{"formula": "Sn3SiO8", "sg": "Cmmm", "xc": "rigid-ion Morse (force field)", "atomic volume [A^3/atom]": 11}
{"formula": "spinel Cd₂O₄Si", "xc": "BLYP", "atomic volume [A^3/atom]": 13}
{"formula": "HfZr3Al12", "sg": "Amm2", "xc": "DFT-r2SCAN", "atomic volume [A^3/atom]": 17}
{"formula": "BiSb₃Se₂Te₄", "sg": "Cm, no. 8", "xc": "PBE+D3(BJ)", "atomic volume [A^3/atom]": 30}
{"formula": "ordered ZrNCl₀.₅Br₀.₅", "sg": "R3m, no. 160", "xc": "DFT (LDA)", "atomic volume [A^3/atom]": 17}
{"formula": "ordered Hf₀.₅Zr₀.₂₅Ti₀.₂₅O₂", "sg": "I-4, no. 82", "xc": "WC", "atomic volume [A^3/atom]": 11}
{"formula": "CCl₂N₂Sr₂", "sg": "C2/m, no. 12", "xc": "revPBE", "atomic volume [A^3/atom]": 23, "experimental value": "volume 20.98 Å³/atom (diffraction)"}
{"formula": "Au₄Pb₂Zr₃", "sg": "P-62m, no. 189", "xc": "optB88-vdW", "atomic volume [A^3/atom]": 21}
{"formula": "Pd₂Pt₃", "sg": "C2/m, no. 12", "xc": "EAM (force field)", "atomic volume [A^3/atom]": 15}
{"formula": "reidite (O₄SiZr)", "sg": "I4₁/a, no. 88", "xc": "DFT-r2SCAN", "atomic volume [A^3/atom]": 10, "experimental value": "volume 9.81 Å³/atom (diffraction)"}
{"formula": "CsF₆GeRb", "sg": "F-43m, no. 216", "xc": "SevenNet-l3i5 (machine-learned potential)", "atomic volume [A^3/atom]": 20}
{"formula": "ordered K₀.₅Rb₀.₅Mg₂AsS", "sg": "C222, no. 21", "xc": "optB88-vdW", "atomic volume [A^3/atom]": 31}
{"formula": "BaPbHf2O6", "sg": "I4mm", "xc": "DFT (LDA)", "atomic volume [A^3/atom]": 14}
{"formula": "OPtSe", "sg": "P3m1, no. 156", "xc": "r2SCAN+rVV10", "atomic volume [A^3/atom]": 15}
{"formula": "C₃GeSi₄", "sg": "Cm, no. 8", "xc": "DFT-PBE", "atomic volume [A^3/atom]": 13}
{"formula": "AuGaTe₂", "sg": "P3m1, no. 156", "xc": "DFT (LDA)", "atomic volume [A^3/atom]": 29}
{"formula": "CGe₃", "sg": "P-4m2, no. 115", "xc": "PET-OMat-S (machine-learned potential)", "atomic volume [A^3/atom]": 17}
{"formula": "ordered AlAs₀.₅Sb₀.₅", "sg": "Cm, no. 8", "xc": "PET-MAD-S 1.6+D3(BJ) (machine-learned potential)", "atomic volume [A^3/atom]": 26}
{"formula": "hcp Fe", "sg": "P63/mmc", "xc": "MEAM (force field)", "atomic volume [A^3/atom]": 12, "experimental value": "Fe (Im-3m): volume 11.77 Å³/atom (300 K, diffraction)"}
{"formula": "V5CrSi2", "sg": "P-4m2", "xc": "DFT-r2SCAN", "atomic volume [A^3/atom]": 13}
{"formula": "HfO₆SnSr₂", "sg": "I4/m, no. 87", "xc": "DFT-r2SCAN", "atomic volume [A^3/atom]": 13}
{"formula": "O₂Sn", "sg": "P-3m1, no. 164", "xc": "PBE+D3(BJ)", "atomic volume [A^3/atom]": 14, "experimental value": "O2Sn (P42/mnm): volume 11.91 Å³/atom (diffraction)"}
{"formula": "Cs4GaB3Se12", "sg": "P1", "xc": "DFT-PBE", "atomic volume [A^3/atom]": 32}
{"formula": "MgPb₂", "sg": "P-6m2, no. 187", "xc": "PET-OMAD-S (machine-learned potential)", "atomic volume [A^3/atom]": 27}